Computed values

- cubic Ba2LaIrO6 in Fm-3m: MACE-MPA-0 (machine-learned potential) cell volume per atom 16.2 Å^3/atom
- vacancy-ordered double perovskite Cs2PtCl6: PET-MAD-S 1.6 (machine-learned potential) cell volume per atom 30.7 Å^3/atom [experiment: volume = 29.41 Å³/atom (diffraction)]
- Ta in Im-3m: AM05 cell volume per atom 17.6 Å^3/atom [experiment: volume = 18.06 Å³/atom (diffraction)]
- orthorhombic GePb3C3Sn in Pmm2: SevenNet-l3i5 (machine-learned potential) cell volume per atom 20.7 Å^3/atom
- hexagonal CeAuSn in P63mc, +1% uniaxial strain along [0001]: PET-OMat-S (machine-learned potential) cell volume per atom 25.7 Å^3/atom [experiment: unstrained CeAuSn (P63mc): volume = 24.89 Å³/atom (diffraction)]
- brannerite-type MnV2O6 in C2/m: PET-OMat-S (machine-learned potential) cell volume per atom 11.8 Å^3/atom [experiment: volume = 11.39 Å³/atom (diffraction)]
- trigonal Cs5RbF6 in P-3m1: SevenNet-0 (machine-learned potential) cell volume per atom 27.7 Å^3/atom
- L12 Ni3Mn in Pm-3m, -0.5% biaxial strain in the (111) plane: MACE-MPA-0 (machine-learned potential) cell volume per atom 11.4 Å^3/atom [experiment: unstrained Ni3Mn (Pm-3m): volume = 11.60 Å³/atom (diffraction)]
- argutite (GeO2), -2.4% uniaxial strain along [001]: GGA-PBEsol cell volume per atom 9.4 Å^3/atom [experiment: unstrained GeO2 (P42/mnm): volume = 9.26 Å³/atom (diffraction)]
- tetragonal HfZrS4 in P-4m2: MACE-MPA-0 (machine-learned potential) cell volume per atom 20.8 Å^3/atom
- rhombohedral Hf2Zr3O10 in R-3m, at 2 GPa: GGA-PBEsol cell volume per atom 10.6 Å^3/atom
- orthorhombic ZnSnPAs in I212121, -2% biaxial strain in the (001) plane: MACE-MPA-0 (machine-learned potential) cell volume per atom 24.3 Å^3/atom
- orthorhombic CoVO4 in Cmmm: vdW-DF-C09 cell volume per atom 9.1 Å^3/atom
- cubic RuNiSi in F-43m: GGA-PBEsol cell volume per atom 13.5 Å^3/atom
- tetragonal HfZr2Nb2N5 in I4mm: PET-OMAD-S (machine-learned potential) cell volume per atom 11.2 Å^3/atom
- Mg2Hg2SeTe3 in Cm: GGA-PBE cell volume per atom 33.7 Å^3/atom
- hexagonal TaNbP2 in P-6m2, at 16 GPa: r²SCAN+rVV10 cell volume per atom 14.7 Å^3/atom
- monoclinic Cd4S2SeTe in Pm, at 0.5 GPa: PBE+D3(BJ) cell volume per atom 28.1 Å^3/atom
- SnGeO4 in F-43m: rigid-ion Morse (force field) cell volume per atom 24.7 Å^3/atom
- rhombohedral Na2Nb3S6 in R32, -1% uniaxial strain along [0001]: PET-MAD-S 1.6 (machine-learned potential) cell volume per atom 19.5 Å^3/atom
- trigonal MgZnO2 in P3m1, +1.5% biaxial strain in the (0001) plane: rigid-ion Morse (force field) cell volume per atom 12.1 Å^3/atom
- rhombohedral MgMnO2 in R-3m: GGA-PBEsol (remark: not the ground state) cell volume per atom 10.1 Å^3/atom
- alpha-CsSnI3: PBEsol+D3(BJ) cell volume per atom 43.6 Å^3/atom [experiment: CsSnI3 (Pnma): volume = 43.59 Å³/atom (300 K, diffraction)]
- monoclinic CuCo2CrO4 in C2/m: GGA-PBEsol cell volume per atom 9.9 Å^3/atom